## Li3TaO4 (P2/c, no. 13)
r2SCAN results
volume: 9.3 Å³/atom
experiment: Li3TaO4 (C2/c): volume = 9.43 Å³/atom (293 K, diffraction)